Simulation summary

DFT (r2SCAN) predicts that the (11-20) surface of B2NP (R3m) (13.0 Å film) (remark: doubtful: it includes the strain energy of another functional's geometry) has a surface energy per unit area of 0.39 J/m^2.

DFT-PBE gives the (11-20) surface of TaSiC2 (P3m1) (9.7 Å film) a WF of 3.97 eV.

DFT-PBEsol predicts that MgZnO2(100) surface (#31) (thickness t = 4.9 Å) has a surface energy per unit area of 1.28 J/m^2.

DFT (r2SCAN) predicts that LaSc2S4I (#123) has a calculated largest gap near E_F of 0.981 eV and a calculated E_gap (HOMO-LUMO) of 0.981 eV.

In experiments on bulk ZnS (β, zincblende, F-43m), the band gap is 3.84 eV. HSE06@PBE gives zincblende zinc sulfide(110) surface (#216) (thickness t = 7.7 Å) a calculated bandgap energy of 3.52 eV.

PET-OMat-S (machine-learned potential) predicts that KNaH2(110) surface (#123) (thickness t = 12.8 Å) has a surface energy per unit area of 0.09 J/m^2.

DFT-PBE predicts that Al3PAs2(11-20) surface (#156) (thickness t = 4.0 Å) has an electron affinity (EA) of 3.71 eV.

r2SCAN+rVV10 gives the (110) surface of InN (F-43m) (14.3 Å film) a valence band maximum below the vacuum level of 5.39 eV.

Measurements on PtS (P42/mmc) find a volume of 18.36 Å³/atom (diffraction). DFT-PBEsol gives cooperite (platinum(II) sulfide) a volume of 18.3 Å3/atom.

DFT (LDA) predicts that Bi4S3Te3 (#8) has an E_f of -0.27 eV/atom.

DFT-PBE predicts that Ba3Sr3GaBiO2 (#115) (remark: doubtful: the cell and its end members may not have kept one structure) has a formation energy referenced to the P4/mmm phases of Ba6GaBiO2 and Sr6GaBiO2 of 18.52 meV/atom.

DFT-PBEsol predicts that praseodymium (Pr) (#225) has a magnetization M of 1.83 Bohr magnetons per atom.

DFT-PBE predicts that a neutral Cu interstitial in Nb3Cl8 (P-3m1) (44-atom cell) (remark: doubtful) has a DOS within ~0.4 eV of E_F of 0.233 states/eV per atom.

DFT-PBEsol gives a neutral Al vacancy in α-LiAlO2 (R-3m) (64-atom cell) a calculated largest gap near E_F of 6.114 eV and a calculated E_gap (HOMO-LUMO) of 0.000 eV.

DFT-PBE predicts that a sheet of MnReS4 (P-1) (2 layers) (remark: doubtful) has an electron affinity (EA) of 4.80 eV.

hybrid DFT (HSE06) predicts that a freestanding sheet of Na2ReIBr5 has a magnetization M of 0.33 Bohr magnetons per atom.

In experiments on GaAl3N4 (alloy, P63mc), the band gap is 5.2 eV (film, doped, 295 K, photoluminescence). HSE03 gives GaAl3N4 (#156) a calculated largest gap near E_F of 4.465 eV and a calculated E_gap (HOMO-LUMO) of 4.465 eV.

DFT-PBE gives Li2Pd4BiAsO8 (P4mm) a CBM effective mass of 0.51 m0.

DFT (r2SCAN) gives B1 aluminum nitride(001) surface (thickness t = 10.1 Å) a mean distance to the closest neighbouring atom of 2.006 Å, a film thickness (nucleus to nucleus) of 8.151 Å and a shortest nearest-neighbor distance of 1.991 Å.

MEAM (force field) predicts that L12 PtNi3(111) surface (#221) (thickness t = 4.2 Å) has a surface energy per unit area of 1.61 J/m^2.

MACE-MPA-0 (machine-learned potential) gives Hf3MoW2N6 (P3) a volume of 11.5 Å3/atom.

DFT-PBEsol gives HfTiN2 (#123) (remark: doubtful: it includes the strain energy of another functional's geometry) a formation energy referenced to the Fm-3m phases of TiN and HfN of 39.28 meV/atom.

DFT (r2SCAN) gives the (100) face of titanium monosilicide (TiSi) (#65) (thickness t = 10.9 Å) a WF of 3.91 eV.

DFT-PBEsol gives a (100) film of TaWGe2Si2 (about 8 Å thick (on the ordered crystal's own axes)) a DOS within ~0.2 eV of E_F of 0.691 states/eV per atom.